Calculations on SrY2S3 (P-3m1) (P3m1 chemical order, 33% hetero-pairs) with MACE-MPA-0 (machine-learned potential) yield a volume of 23 Å³/atom.

With LDA+U, we obtain for Zr4TiN5 (C2/m) a density of states within about 0.2 eV of the Fermi level of 0.371 states/eV per atom.

Calculations on LiBiOSe (P4/nmm) with SevenNet-l3i5 (machine-learned potential) yield a bulk modulus of 70 GPa.

Calculations on Co2B (I4/mcm) (-1% axial strain in the [110] direction) with GGA-PBEsol yield a lattice constant a of 4.886 Å, a lattice constant c of 4.198 Å, a density of 8.528 g/cm³, a mean distance to the nearest neighbour of 2.099 Å, a shortest distance from Co to its first shell of neighbours of 2.094 Å and a longest distance from Co to its first shell of neighbours of 2.660 Å. Experiment gives unstrained Co2B (I4/mcm) a = 5.014, c = 4.219 Å (Guinier powder XRD). Experiment gives unstrained Co2B (tetragonal, I4/mcm) a density of 8.05 g/cm³.

Calculations on Ga5N3As2 (C2) with r²SCAN yield a volume of 15 Å³/atom.

With optPBE-vdW, we obtain for Pu2O2S (P-3m1) (+2.4% axial strain in the [0001] direction) a volume of 18 Å³/atom. Measurements on unstrained Pu2O2S (P-3m1) find a volume of 18.13 Å³/atom (diffraction).

Calculations on MnCo2Al4 (R-3m) with revTPSS yield a density of states within about 0.2 eV of the Fermi level of 0.407 states/eV per atom, a spin polarisation near the Fermi level of -17.60 % and a largest spin moment on one atom of 2.789 μB.

Calculations on Ni2Cu3Ag3Al2 (Pm) with r²SCAN yield a net magnetic moment of 0.1 μB/atom.

Calculations on C15H7Cl2N4O2 (P2_1/c) (P = 2 GPa) with r2SCAN+D3(BJ) yield a longest distance from O to its first shell of neighbours of 1.237 Å and a change in volume of -8.389 %.

Calculations on La2Ir3RhGe4 (P-4m2) (P = 20 GPa) with r²SCAN yield a lattice constant a of 4.148 Å, a lattice constant c of 9.838 Å, a density of 12.24 g/cm³, a mean distance to the nearest neighbour of 2.551 Å, a shortest distance from Ir to its first shell of neighbours of 2.371 Å and a longest distance from Ir to its first shell of neighbours of 2.436 Å.

Calculations on CdGa2S2Se2 (P1) with GGA-PBEsol yield a calculated smallest direct gap of 1.692 eV.

Calculations on VCrO2 (R-3m) (on the lattice of VMoO2) with GGA-PBEsol yield a density of states within about 0.2 eV of the Fermi level of 0.711 states/eV per atom, a mean Fermi velocity of 2.790 10⁵ m/s, a spin polarisation near the Fermi level of 14.16 % and a largest spin moment on one atom of 2.564 μB.

Calculations on BaMg5Ni2 (Immm) with GGA-PBEsol yield a formation energy of -0.1 eV/atom.

Calculations on CaAgBi2 (P4/nmm) with r²SCAN yield a volume of 27 Å³/atom.

Calculations on Fe2Si (P-3m1) with r²SCAN yield a calculated band gap of 0.0 eV.

Calculations on rock-salt HfC with BLYP yield a volume of 13 Å³/atom.